Within LAK, CdGeO3 ilmenite in R-3 is found to have a computed band gap of 2.51 eV. Within PBEsol, C1 Li1 in Immm is found to have a computed band gap of 3.17 eV. Within HSE06@PBE, Ge1 Hf1 O7 Y2 in Cm (+1.6% axial strain along [010] at fixed cross-section) is found to have a computed band gap of 6.00 eV. Within PBE0@PBE, ordered Mg0.5Zn0.5O in Cm (uniaxial strain ε = -0.75% along [100]) is found to have a computed band gap of 4.32 eV. In experiments on Mg0.5Zn0.5O (alloy), the band gap is 4.5 eV (film, metastable solid solution). Zr3HfO8 in P-4m2 (on the lattice of Zr3TiO8) was studied in PBEsol, where its computed band gap equals 4.11 eV. An ultrathin sheet of ordered InSe0.75S0.25 (+1% equibiaxial in-plane strain) was studied in HSE06@PBE, where its computed band gap equals 1.93 eV. Within B3PW91, Pb1 S4 Si1 in I-4 (at p = 3 GPa) is found to have a computed band gap of 1.64 eV. Within HSE06, manganese monotelluride in I-4m2 (at p = 6 GPa) is found to have a computed band gap of 2.26 eV. Measurements on MnTe (B8, P63/mmc) at ambient pressure find an optical gap of 1.3 eV. Within PBEsol, Al1 Cu1 Ti2 in P4/mmm (with the lattice vectors of Ti2CoCu) is found to have a computed band gap of 0.00 eV. Within HSE06, Hf1 S8 Ti2 Zr1 in Cmm2 (remark: doubtful: the step to a band edge, which was taken from another method's bands, may not hold here) is found to have a computed band gap of 0.77 eV. Within HSE06@PBE, Ge2N2O in Cmc21 (at 4 GPa) is found to have a computed band gap of 4.47 eV. hafnium(IV) carbide in R3m was studied in HSE06, where its computed band gap equals 1.32 eV. Within r2SCAN, C2 Si1 Ti1 in P6_3mc (+2% equibiaxial strain in (0001)) is found to have a computed band gap of 1.33 eV. Within PBE, Ge1 N8 Si1 Sn2 Zn4 in P1 (-3% equibiaxial strain in (001)) is found to have a computed band gap of 1.29 eV. zinc-blende ZnSe in F-43m (-2.25% biaxial strain in the (110) plane) was studied in HSE06@PBE, where its computed band gap equals 2.36 eV. When unstrained ZnSe (F-43m) is measured, the band gap is 2.7 eV (bulk). zinc telluride in P6_3mc (uniaxial strain ε = -0.5% along [0001]) was studied in r2SCANh, where its computed band gap equals 2.56 eV. When unstrained ZnTe (zincblende, F-43m) is measured, the band gap is 2.3 eV. Se2 Te6 V3 W1 in P3m1 was studied in PBE, where its computed band gap equals 0.00 eV. ordered InSe0.5S0.5 in P-6m2 (+3% (0001) biaxial strain, out-of-plane dimension fixed) was studied in HSE06, where its computed band gap equals 0.88 eV. Within optB86b-vdW, ordered In0.75Ga0.25 in Cmmm is found to have a computed band gap of 0.00 eV. Within HSE06@PBE, Be2 Mg1 P2 in P-3m1 (with the lattice vectors of MgBe2As2) is found to have a computed band gap of 1.46 eV. Within PBEsol, Pt7NiGe3Si5 in Pm (-2.4% biaxial strain in the (001) plane) is found to have a computed band gap of 0.00 eV. B2 N1 P1 in R-3m was studied in rev-vdW-DF2, where its computed band gap equals 0.00 eV. C2 Nb1 Zr1 in P4/mmm was studied in PBEsol, where its computed band gap equals 0.00 eV. Within optB88-vdW, ordered WSe1.75Te0.25 in P3m1 (+3% (0001) biaxial strain, out-of-plane dimension fixed) is found to have a computed band gap of 0.38 eV. Al2 Pd1 in Fm-3m was studied in rSCAN, where its computed band gap equals 0.00 eV. Within PW91, GeSiO4 in Cmmm is found to have a computed band gap of 2.64 eV. InBa2NbO6 in P4/mmm (at 1.5 GPa) was studied in r2SCAN, where its computed band gap equals 0.38 eV. Al1 Ga2 O6 Sc1 in R3 was studied in HSE06, where its computed band gap equals 5.58 eV. Within B3LYP, CsCl-type rubidium iodide (at p = 1 GPa) is found to have a computed band gap of 4.89 eV. In experiments on RbI (rocksalt, Fm-3m) at ambient pressure, the band gap is 6.1 eV. Al1 B5 N6 in Amm2 was studied in r2SCAN+D3(BJ), where its computed band gap equals 2.86 eV. Within optB88-vdW, B20 RuGe in P213 (+1.5% biaxial strain in the (001) plane) (remark: doubtful: the gap is so narrow that the bands may be crossed or inverted) is found to have a computed band gap of 0.02 eV. In the lab, unstrained RuGe (B20 cubic, P213) shows a band gap of 0.15 eV (ceramic, electrical resistivity). Within HSE06@PBE, Ga1 In1 O3 in C2/m is found to have a computed band gap of 3.03 eV. As measured, it has a band gap of 3.3 eV (β-Ga2O3 type, approximate).